DFT results

crystal  symmetry  system  functional  remark  result  measured
A15 Nb3Pb  Pm-3n, no. 223  substitutional antimony impurity at the lead site (SbPb), 1-in-8 replacement  DFT-PBEsol  -  mean density of states in a window of roughly ±0.4 eV centred on EF 1.117 states/eV per atom  -
La2 O6 Pb1 Sn1  R-3, no. 148  neutral missing lanthanum atom (VLa), 30-atom supercell, referenced to the pure elements  DFT-PBE  -  defect formation enthalpy ΔHf 9.3 eV  -
(001) cubic CsO4Cl surface  -  film thickness 4.0 Å  PBE0@PBE  -  electron affinity (EA) 0.7 eV  -
LaTaO4  Cmc21  neutral O vacancy (site 2 of 4), 24-atom cell, from the pure elements  DFT-PBE  doubtful: it includes the strain energy of another functional's geometry  defect formation enthalpy ΔHf 6.2 eV  -
Al1 Ni1 Y1  P-62m, no. 189  -  revPBE  doubtful: it includes the strain energy of another functional's geometry  ΔEf -0.6 eV atom⁻¹  -
Hf4 S10 Zr1  C2/m, no. 12  -  PBE+D3(BJ)  -  average volume per atom 22 A^3/atom  -
Hf2 O8 Ti1 V1  P1, no. 1  neutral antisite vanadium on the hafnium sublattice (site 2 of 2), 36-atom supercell, referenced to the pure elements  DFT-PBEsol  doubtful: it relaxed to a cell whose proportions differ from the given one's by over 8%  defect formation enthalpy ΔHf 3.0 eV  -
(100) Ge1 Hf1 Si3 Ti1 surface  C2, no. 5  film thickness 4.3 Å  DFT-PBEsol  -  specific surface energy 1.6 J m⁻²  -
Rb4F2BrCl  P4/m  -  DFT-PBE  doubtful: the cell and its end members may not have kept one structure  E_mix (ref. Rb2FBr and Rb2FCl, both P4/mbm) 1.842 meV atom⁻¹  -
Hf1 N5 Nb1 Zr3  Cm, no. 8  neutral missing zirconium atom (VZr) (site 3 of 3), 30-atom supercell, referenced to the pure elements  DFT-PBEsol  -  defect formation enthalpy ΔHf 3.1 eV  -
MgZnO2  Pmc21  (010) surface, 16.8 Å film  DFT-PBEsol  -  specific surface energy 1.3 J m⁻²  -
N2 Ti1 Zr1  P4/mmm, no. 123  neutral missing zirconium atom (VZr), cell size N_atoms = 32  DFT-PBEsol  -  mean density of states in a window of roughly ±0.4 eV centred on EF 0.389 states/eV per atom  -
Ba1 O6 Pb2 Zn3  C2, no. 5  -  MACE-MPA-0 (machine-learned potential)  -  Debye temperature ΘD from the average sound velocity 236.8 K  -
Ta1 W1  Ama2, no. 40  -  DFT-PBEsol  -  calculated band gap 0.0 eV  -
Mg4 S1 Te3  Pm-3m, no. 221  -  DFT-PBEsol  -  calculated band gap 0.5 eV  -
Hg2 Se1 Te1  P-4m2, no. 115  -  LAK  -  average volume per atom 35 A^3/atom  -
B2 C2 Ce1  P4/mbm, no. 127  -  DFT-PBE  -  cell parameter a 5.376 Å; length of lattice vector c 3.768 Å; ρ 5.664 g/cm³; mean nearest-neighbour (NN) spacing 1.777 Å; Ce–neighbour distance averaged over the 16 closest atoms 2.785 Å  a = 5.39, c = 3.86 Å (neutron powder diffraction)
S1 Te1 Zn2  R3m, no. 160  neutral missing tellurium atom (VTe), 28-atom supercell, referenced to the pure elements  SCAN  doubtful: it includes the strain energy of another functional's geometry  defect formation enthalpy ΔHf 2.0 eV  -
Al1 Ga1 In1 O6 Sc1  Cm, no. 8  -  DFT-PBEsol  -  ΔEf -2.6 eV atom⁻¹  -
YPbPS  P4/mmm  -  DFT-PBEsol  -  average volume per atom 24 A^3/atom  -
Br3 Cl3 Cr2  R3, no. 146  -  DFT (LDA)  -  direction-averaged hole mass mh (harmonic mean) 2.603 mₑ; maximum site-projected spin moment 2.999 μB  -
Hf1 S4 Zr1  P2/m, no. 10  two-dimensional crystal, number of layers: 2  DFT-r2SCAN  -  VBM depth below vacuum 6.7 eV  -
GaNO4  I-4  (100) surface, 4.5 Å film  HSE06@PBE  -  calculated Eg^dir 5.360 eV  -
Cd3ZnS2Se2  P3m1  neutral Cd-on-Se antisite (next to 1 Cd and 3 Zn), 32-atom cell  DFT-PBE  -  average nearest-neighbor outward relaxation at the defect site 0.165 Å; maximum atomic displacement in the host lattice 0.234 Å  -